DFT results

We ran DFT (PBEsol) on orthorhombic Na₂TaNbO₆ [Amm2] (remark: without LO-TO splitting) and found that its maximum zone-center phonon frequency (no LO-TO splitting) is 892 1/cm.

When cubic Li₂AuIn [F-43m] (at a pressure of 5 GPa) is calculated with PET-OMAD-S (machine-learned potential) (remark: without LO-TO splitting), the maximum zone-center phonon frequency (no LO-TO splitting) is 390 1/cm.

When InN [F-43m] (-2.4% biaxial strain in the (001) plane) is calculated with DFT (PBEsol) (remark: without LO-TO splitting), the maximum zone-center phonon frequency (no LO-TO splitting) is 486 1/cm. Measurements on InN (F-43m) find a highest zone-centre phonon of 457 cm⁻¹ (film, Raman scattering).

We ran GFN1-xTB (tight binding) on In3P2As [I-4m2] (remark: without LO-TO splitting) and found that its maximum zone-center phonon frequency (no LO-TO splitting) is 339 1/cm.

We ran optB88-vdW on CuAu-ordered copper indium diselenide (uniaxial [001] strain of +3%) (remark: without LO-TO splitting) and found that its maximum zone-center phonon frequency (no LO-TO splitting) is 202 1/cm. Experimentally, unstrained CuInSe2 (I-42d) has a highest zone-centre phonon of 212 cm⁻¹ (unpolarised far-infrared reflectivity).

We ran DFT (PBE) on trigonal Sn₂GeSeTe₂ [P-3m1] (remark: without LO-TO splitting) and found that its maximum zone-center phonon frequency (no LO-TO splitting) is 152 1/cm.

When cubic CeOTe [F-43m] is calculated with SevenNet-0 (machine-learned potential) (remark: without LO-TO splitting), the maximum zone-center phonon frequency (no LO-TO splitting) is 194 1/cm.

We ran DFT (PBE) on a sheet of stannous oxide (SnO) (uniaxial strain ε_xx = +2.4%, x ∥ shortest lattice vector) (remark: without LO-TO splitting) and found that its maximum zone-center phonon frequency (no LO-TO splitting) is 508 1/cm.

We ran PET-MAD-S 1.6 (machine-learned potential) on trigonal Al₃PAsSb [P3m1] (at a pressure of 4 GPa) (remark: without LO-TO splitting) and found that its maximum zone-center phonon frequency (no LO-TO splitting) is 442 1/cm.

We ran DFT (PBEsol) on rhombohedral ordered Hf₀.₅Zr₀.₅C [R-3m] ((0001) in-plane biaxial strain of +2%) (remark: without LO-TO splitting) and found that its maximum zone-center phonon frequency (no LO-TO splitting) is 660 1/cm.

When B1 silver(I) bromide (under biaxial strain of +1% in the (111) plane, other dimensions fixed) is calculated with GFN1-xTB (tight binding) (remark: without LO-TO splitting), the maximum zone-center phonon frequency (no LO-TO splitting) is 56 1/cm. In experiments on unstrained AgBr (Fm-3m), the highest zone-centre phonon is 85 cm⁻¹ (25 K, far-infrared reflection).

When germanium (Ge) is calculated with DFT-LDA (remark: without LO-TO splitting), the maximum zone-center phonon frequency (no LO-TO splitting) is 296 1/cm. In experiments on it, the highest zone-centre phonon is 301 cm⁻¹ (Raman spectroscopy).